Simulation summary

[rSCAN] Cd₃Zn₃S₂SeTe₃ (Cm): calculated energy band gap = 1.0 eV
[r2SCAN+SOC] CsCl-type thorium monoselenide(110) surface, 20.4 Å film: density of states N(E) averaged over approximately E_F ± 0.2 eV = 0.751 states/eV per atom
[PBEsol] FeCoPt2 (Pmmm), (110) surface, 8.7 Å film: E_surf = 2.0 J/m²
[vdW-DF] Al₃In₂Sc₃N₈ (R3m), cadmium substituting for indium (CdIn) (site 2 of 2), 25% Cd (remark: doubtful): cell spin magnetic moment = 0.436 μ_B, largest local magnetic moment (spin contribution) = 0.370 μ_B
[PBEsol] GaZnFe₄(010) surface (C2/m), 4.0 Å film: density of states N(E) averaged over approximately E_F ± 0.2 eV = 0.966 states/eV per atom, degree of spin polarisation around E_F = -33.35 %, largest local magnetic moment (spin contribution) = 2.444 μ_B
[SevenNet-l3i5 (machine-learned potential)] Al₂W₃Ti₃ (R32): lowest optical phonon frequency at Γ (imaginary shown as negative) = 92.09 1/cm
[PBEsol+DMFT] pyrite-type PdN2 (Pa-3): highest long-lived on-site d-electron moment in the paramagnetic (PM) phase = 0.025 μ_B, largest instantaneous d-shell moment m_inst = 0.936 μ_B
[r2SCAN+SOC] MoZr₂HfC₄ (R3m), neutral hafnium-on-zirconium antisite (HfZr) (site 1 of 2), 32-atom cell (remark: doubtful: the cells may differ in a second way, such as a distortion that only some of them made, so their differences needn't come from the stated change): density of states N(E) averaged over approximately E_F ± 0.4 eV = 0.236 states/eV per atom
[rVV10] MnI4 (P-1) (remark: doubtful: the moment doesn't fit the electron count, so bands are partly filled on this k-mesh): largest local magnetic moment (spin contribution) = 3.141 μ_B
[PBEsol+SOC] Ru₂GdB₂(010) surface (Fddd), 8.9 Å film: magnetic moment = 1.4 μ_B/atom
[HSE06] AgCaAsO₄ (Cmcm), neutral missing oxygen atom (VO) (site 2 of 2), 28-atom cell: mean outward displacement of first-shell atoms from the defect site = 0.006 Å, max. displacement of host atoms = 0.628 Å
[HSE06] FePt2 (P-62m), (10-10) surface, 19.1 Å film (remark: doubtful: it includes the strain energy of another functional's geometry): E_surf = 1.8 J/m²
[SOGGA] Ag₄PdMg₅(110) surface (P4/mmm), 9.2 Å film: density of states N(E) averaged over approximately E_F ± 0.2 eV = 0.446 states/eV per atom
[r2SCAN+D3(BJ)] AgTa₂F₁₂ (P-1): length of lattice vector a = 5.044 Å, cell parameter along the b axis = 5.468 Å, unit-cell edge length c = 8.871 Å; vs experimental value: a = 9.044, b = 5.596, c = 5.198 Å (diffraction, on the paper's own axes)
[HSE06] ZnCdS₂ (F-43m): length of lattice vector a = 8.004 Å, unit-cell edge length c = 11.32 Å
[BLYP+D3(BJ)] Ba4SrAu (P21/m) (remark: doubtful: it includes the strain energy of another functional's geometry): formation energy per atom = -0.1 eV per atom
[r2SCAN+rVV10] K2NbSnO6 (Fm-3m), neutral Nb vacancy, 40-atom cell, from the pure elements: defect formation energy = 21.2 eV
[EAM (force field)] CuCo₂Zr₃ (P4/mmm): lowest optical phonon frequency at Γ (imaginary shown as negative) = 102.6 1/cm
[r2SCAN+SOC] TiZr₂HfSi₈ (Amm2): density of states N(E) averaged over approximately E_F ± 0.4 eV = 0.257 states/eV per atom
[PBEsol] TaW4Si10 (I4/mmm), Ge substituting for Si (site 5 of 5), 10% Ge: density of states N(E) averaged over approximately E_F ± 0.4 eV = 0.183 states/eV per atom
[SOGGA11-X] Ba3SrHf2Se8 (Pm): calculated energy band gap = 4.7 eV
[r²SCAN] Cs2SnCl2I2 (I4/mmm), (100) surface, 8.3 Å film: E_surf = 0.2 J/m²
[HSE06] Al₄InZn₃Sr₂ (C222), gallium substituting for zinc (GaZn) (4-fold site), 1 in 9 (remark: doubtful): ΔE_sub = -0.2 eV
[PBEsol] CaLa5 (P4/mmm): lowest optical phonon frequency at Γ (imaginary shown as negative) = 34.68 1/cm
[SOGGA11] AgRh₂Si (P4/mmm): density of states N(E) averaged over approximately E_F ± 0.4 eV = 0.489 states/eV per atom
[HSE06] Ni₄Pt₅CoFe₂ (P1) (remark: doubtful: it includes the strain energy of another functional's geometry): alloy formation enthalpy from the P-1 parent compounds FePt₃Ni₂ and FeCo₃Ni₂ = -29.16 meV/atom
[SOGGA] LaNiSnSi (Cmcm), (001) surface, 8.6 Å film: density of states N(E) averaged over approximately E_F ± 0.2 eV = 0.637 states/eV per atom
[PET-OMat-S (machine-learned potential)] Ti2Si3C5 (Cm): bulk modulus K = 181 GPa
[PBEsol] FeF₂ (iron difluoride) (Pbcn) (remark: not the ground state; doubtful: the gap is so narrow that the bands may be crossed or inverted): calculated energy band gap = 0.1 eV
[r²SCAN] rock-salt indium(II) telluride, aluminum substituting for indium (AlIn), 1 in 16: ΔE_sub = 0.4 eV
[optB88-vdW] Cu₂LiSi (Fm-3m): density of states N(E) averaged over approximately E_F ± 0.2 eV = 0.218 states/eV per atom, ⟨v_F⟩ = 11.00 10⁵ m/s
[HSE06] B3 magnesium monosulfide: calculated energy band gap = 4.5 eV